Calculated properties

| formula | space group | case | functional | remark | result | measured |
|---|---|---|---|---|---|---|
| C2H8FN4O4P | Cc | -2.4% uniaxial strain along [001], other dimensions held | HSE06+D3 | doubtful | direction-averaged hole mass m_h (harmonic mean) 8.635 m₀ | - |
| ScAgO2 | P63/mmc | - | GGA-PBEsol | - | direction-averaged hole mass m_h (harmonic mean) 1.470 m₀; arithmetic mean of the Voigt and Reuss shear moduli 40.18 GPa; Hill-averaged Young's modulus 109.8 GPa; c11 210.7 GPa; c12 69.36 GPa | - |
| AgBC4PN3 | R3m | +2.4% uniaxial strain along [11-20] | HSE | doubtful | direction-averaged hole mass m_h (harmonic mean) 2.645 m₀ | - |
| high quartz (silicon(IV) oxide) | - | +1.6% uniaxial strain along [0001], other dimensions held | optB88-vdW | doubtful | direction-averaged hole mass m_h (harmonic mean) 2.524 m₀ | - |
| AsCl5 (arsenic(V) chloride) | P63/mmc | - | r2SCAN+D3(BJ) | doubtful | direction-averaged hole mass m_h (harmonic mean) 3.473 m₀ | - |
| chalcopyrite copper thiogallate | - | - | GLLB-SC | - | direction-averaged hole mass m_h (harmonic mean) 0.498 m₀ | hole mass = 0.69 m_e (single crystal, Hall-effect analysis) |
| C12H14N2O2Se4 | P21/c | - | r2SCAN+D3(BJ) | - | direction-averaged hole mass m_h (harmonic mean) 4.823 m₀ | - |
| PtSi2O4 | P21/c | -3% uniaxial strain along [100] | r2SCAN+rVV10 | doubtful | direction-averaged hole mass m_h (harmonic mean) 0.921 m₀ | - |
| Kr | P63/mmc | +1% uniaxial strain along [1-100] | r2SCAN+D3(BJ) | - | direction-averaged hole mass m_h (harmonic mean) 2.286 m₀; strain energy 0.072 meV atom⁻¹; axial stress under uniaxial loading (tensile positive) 0.048 GPa | - |
| cubic double perovskite Sr2WCdO6 | - | - | r2SCAN+D3(BJ) | doubtful | direction-averaged hole mass m_h (harmonic mean) 0.618 m₀ | - |
| ordered CsCaAs0.25P0.25Sb0.5 | Aem2 | at 3 GPa | r²SCAN | doubtful | direction-averaged hole mass m_h (harmonic mean) 2.030 m₀ | - |
| ordered Cd0.6Mg0.4Te | R3m | +2.4% biaxial strain in the (0001) plane, other dimensions held | DFT-LDA | - | direction-averaged hole mass m_h (harmonic mean) 0.202 m₀ | - |
| LiLa2FeO6 | R-3 | -0.75% uniaxial strain along [0001] | GGA-PBEsol | not the ground state | direction-averaged hole mass m_h (harmonic mean) 1.136 m₀; largest local magnetic moment (spin contribution) 2.277 μ_B; strain energy 0.444 meV atom⁻¹; axial stress under uniaxial loading (tensile positive) -1.554 GPa | - |
| C2H6Cd | P21/c | on the lattice of C2H6Zn | r2SCAN+D3(BJ) | doubtful | direction-averaged hole mass m_h (harmonic mean) 1.780 m₀ | - |
| Ti3Si4C7 | R3m | +0.8% biaxial strain in the (0001) plane | HLE16 | doubtful | direction-averaged hole mass m_h (harmonic mean) 0.758 m₀ | - |
| CdPb4S3Se2 | I4/mmm | - | r²SCAN | - | direction-averaged hole mass m_h (harmonic mean) 0.328 m₀ | - |
| RbCl2 | I4/mmm | +3% biaxial strain in the (110) plane | GGA-PBEsol | doubtful: two programs disagree under PBEsol | direction-averaged hole mass m_h (harmonic mean) 2.319 m₀ | - |
| CuBSSe | Cc | - | GLLB-SC | - | direction-averaged hole mass m_h (harmonic mean) 0.380 m₀ | - |
| Ag2PuCl6 | C2/m | - | PBEsol+U+D4 | - | direction-averaged hole mass m_h (harmonic mean) 1.578 m₀; largest local magnetic moment (spin contribution) 4.087 μ_B | - |
| ordered YGa0.5Al0.5N2 | C2/m | +1% uniaxial strain along [010], other dimensions held | TASK | - | direction-averaged hole mass m_h (harmonic mean) 0.588 m₀ | - |
| Sr2BiNbO6 | C2/m | - | r²SCAN | - | direction-averaged hole mass m_h (harmonic mean) 0.457 m₀ | - |
| Li2O | Pnma | at 16 GPa | MVS | - | direction-averaged hole mass m_h (harmonic mean) 1.504 m₀ | - |
| In2NbSbO8 | P2 | - | DFT-LDA | doubtful | direction-averaged hole mass m_h (harmonic mean) 1.783 m₀ | - |
| RbAlP | C2/m | - | GGA-PBEsol | - | direction-averaged hole mass m_h (harmonic mean) 0.469 m₀; arithmetic mean of the Voigt and Reuss shear moduli 20.63 GPa; Hill-averaged Young's modulus 50.56 GPa; Poisson's ratio (Hill) 0.226; polycrystalline longitudinal sound velocity 4.299 km s⁻¹ | - |